Al₄GaSb₅ (Cm), neutral Sb interstitial, 30-atom supercell, referenced to the pure elements by MACE-MPA-0 (machine-learned potential) -> energy of formation 3.06 eV
GeSi₂ (C2/m), neutral missing Ge atom, silicon-rich, 36 atoms/cell by DFT-LDA (remark: doubtful: it includes the strain energy of another functional's geometry) -> energy of formation 3.77 eV
Ga3Al2NP4 (R3m) by DFT (r2SCAN) -> lattice constant a 3.744 angstrom, lattice parameter c 45.62 angstrom
alpha-GeSe by PET-OMat-S (machine-learned potential) (remark: doubtful: it includes the strain energy of another functional's geometry) -> formation energy -0.22 eV per atom [experiment: formation enthalpy = -50.3 kJ/mol, or -0.26066 eV/atom (298.15 K)]
luzonite-type Ga₃InN₄ by PW91 (remark: doubtful: it includes the strain energy of another functional's geometry) -> formation energy -0.31 eV per atom
L10 FePt (P4/mmm), (110) surface, 5.7 Å film by DFT (PBE) -> E_vac − EF 5.03 eV
AgGaOS (Pmm2), Cl atom occupying a S lattice site, doped with 25% chlorine by PBE+D3(BJ) -> lattice constant a 3.290 angstrom, unit-cell edge length b 3.618 angstrom, lattice parameter c 5.879 angstrom, average bond length at the dopant site (4 nearest neighbors) 2.582 angstrom, relative change in mean atomic volume 1.409 %
GaPd₂Sb, film with its surfaces parallel to the (100) planes, approximately 7 Å thick, indexed in the ordered unit cell, with Pb on the outermost Sb sites by DFT (PBE) -> E_vac − EF 3.96 eV
AsPTe3 (C2/m), sheet, 1 layer by PBE+D3(BJ) (remark: doubtful) -> cleavage energy Ecl 0.57 J m-2
Mo6GaAl (Pm-3), neutral Mo-on-Al antisite, 32-atom cell by DFT (PBEsol) -> average nearest-neighbor outward relaxation at the defect site 0.011 angstrom, maximum host-atom displacement 0.019 angstrom
GeO₄Si (P2₁), neutral missing O atom (site 1 of 4), 24-atom supercell, referenced to the pure elements by MACE-MPA-0 (machine-learned potential) -> energy of formation 5.66 eV
hcp Cd by DFT (PBEsol) -> cell volume per atom 20.9 Å³/atom [experiment: volume = 21.59 Å³/atom (diffraction)]
NiSnTe₄Tl₂ (I4̄2m) by DFT (PBEsol) -> lattice constant a 8.348 angstrom, lattice parameter c 6.460 angstrom, D_calc 8.089 g/cm³, mean NN distance 2.735 angstrom, minimum interatomic distance 2.516 angstrom
Ag₃Al₄ (I4/mmm), Au atom occupying an Ag lattice site (next to 12 Ag), on 1 of 15 sublattice sites by DFT (PBEsol) -> substitution energy -0.16 eV
LiBe2PbGe (P4/nmm), (100) surface, 5.9 Å film by PET-MAD-S 1.6 (machine-learned potential) -> surface formation energy 0.48 J m-2
AuTl₂ (I4/mcm) by PET-OMAD-S (machine-learned potential) -> cell volume per atom 24.3 Å³/atom [experiment: volume = 24.60 Å³/atom (diffraction)]
Al₂LaO₆Y (P4/mmm) by SevenNet-0 (machine-learned potential) -> mixing energy relative to LaAlO₃ and YAlO₃ in the Pm3̄m structure 2.319 meV per atom
CsLaS₂ (R3̄m), neutral missing Cs atom, biaxial ε∥ = +2%, (0001) plane in the ordered lattice's basis, cell size 28 atoms by B3LYP -> computed largest energy gap near the Fermi level 3.229 eV, computed HOMO-LUMO energy gap ΔEHL 0.871 eV, net μ_spin per cell 1 Bohr magnetons, highest spin moment of any atom 0.064 Bohr magnetons
GaIn₂SeTe₂ (P3m1), (112̄0) surface, 8.4 Å thick by DFT (r2SCAN) -> surface formation energy 0.19 J m-2
NiPd (R3̄m) by DFT (PBE) -> net magnetic moment μ 0.50 μ_B/atom
MoTe₄W (Pmn2₁), two-dimensional structure, 2 ML by DFT-LDA (remark: doubtful: it includes the strain energy of another functional's geometry) -> cleavage energy Ecl 0.23 J m-2
HfTe₂ (P6₃mc), two-dimensional structure, 3 ML by DFT-LDA -> computed E_gap 0.00 eV
CsF₂K₃O₆P₂ (Pmn2₁) by DFT (PBEsol) -> computed E_gap 4.39 eV
O₆Pb₂SnZr (P4mm) by DFT (PBE) (remark: doubtful: it includes the strain energy of another functional's geometry) -> formation energy -1.86 eV per atom